{"formula": "tin selenide (SnSe)", "sg": "I4/m, No. 87", "xc": "DFT-PBEsol", "remark": "doubtful", "orientationally averaged electronic relative permittivity εr,∞": 11.27, "static refractive index n(0) averaged over directions": 3.357, "expt.": "SnSe (Pnma): electronic permittivity 18 (single crystal, along b, 295 K, far-infrared reflectance); SnSe (orthorhombic distorted rock salt, Pnma): refractive index 3.9 (300 K)"}
{"formula": "La1 Lu1 O8 V2", "sg": "I-4m2, No. 119", "xc": "HISS", "remark": "doubtful", "direction-averaged hole mass mh (harmonic mean) [m_e]": 1.461}